DFT results

Q: What does r²SCAN give for copper zinc hafnium selenide (Cu2ZnHfSe4) in I-42m, No. 121 (remark: without LO-TO splitting)?
A: The top optical phonon is 238 cm-1.

Task: estimate the PBEsol result for Ga5P4Bi in R3m.
Answer: energy of formation -0.24 eV/atom

Q: What does HSE06+D3 give for sulfur (S) in P3_221, No. 154 (remark: doubtful: the cells may differ in a second way, such as a distortion that only some of them made, so their differences needn't come from the stated change)?
A: The calculated smallest direct gap is 3.623 eV.

Q: What does mBJ give for Pb3MgS3Se in R3m, No. 160?
A: The hole mass (harmonic mean over directions) is 0.250 m_e.

Task: estimate the PBEsol result for barium magnesium zirconium selenide (BaMgZrSe4) in P4/nbm, No. 125 (+2.4% biaxial strain in the (001) plane).
Answer: static permittivity 8.6

Q: What does r2SCAN+D3(BJ) give for W4S5Se3 in P3m1 (at 1.5 GPa)?
A: The change in volume is -2.868 %.

Task: estimate the LDA result for lanthanum dibromide (LaBr2) in R3m, No. 160 (+2.4% biaxial strain in the (0001) plane).
Answer: calculated band gap 0.00 eV

Experiment gives HgTe (F-43m) at ambient pressure a volume of 33.50 Å³/atom (diffraction).
Q: What does TM give for mercury telluride (HgTe) in F-43m, No. 216 (at 8 GPa)?
A: The volume is 30.3 Å³/atom.

Q: What does PBEsol give for NaH2I in Pmmn, No. 59 (remark: doubtful; without LO-TO splitting)?
A: The top optical phonon is 4219 cm-1.

Task: estimate the LDA result for W4Nb2C3Si3 in P3m1, No. 156.
Answer: volume 12.6 Å³/atom

Task: estimate the r²SCAN result for hafnium ruthenium iridium silicide (HfRuIrSi2) in I-4m2, No. 119.
Answer: bulk modulus 221 GPa

Task: estimate the MACE-MPA-0 (machine-learned potential) result for the Nb-In-Ga compound Nb4InGa in C2/m, No. 12 (remark: without LO-TO splitting).
Answer: top optical phonon 187 cm-1

Task: estimate the HSE06 result for magnesium mercury zinc sulfide (MgHg2ZnS4) in R3m, No. 160.
Answer: calculated band gap 1.55 eV

Task: estimate the r²SCAN result for vanadium carbide (V4C3) in Cmmm, No. 65.
Answer: electron-phonon coupling constant λ 0.495 and electrons' mean free path at 300 K 3.967 nm

Task: estimate the r²SCAN result for copper niobium oxide (CuNbO3) in C2/m, No. 12 (+2.4% biaxial strain in the (001) plane, other dimensions held) (remark: without LO-TO splitting).
Answer: top optical phonon 883 cm-1

Q: What does LDA give for Zn3Al3Sb2AsSe3 in Cm, No. 8?
A: The hole mass (harmonic mean over directions) is 0.203 m_e and the energy of mixing from ZnAlAsSe and ZnAlSbSe in the R3m structure is 1.042 meV/atom.